Calculations on rhombohedral sodium niobate [R3c] with PBE0@PBE yield a calculated lowest direct bandgap of 5.477 eV. Measurements on NaNbO3 (Pbcm) find a smallest direct gap of 4.45 eV (295 K, spectroscopic ellipsometry). With PBE, we obtain for the (110) surface of LiMg2Pt [Fm-3m] (11.3 Å film) a DOS near E$_F$ (about ±0.2 eV) of 0.389 states/eV per atom.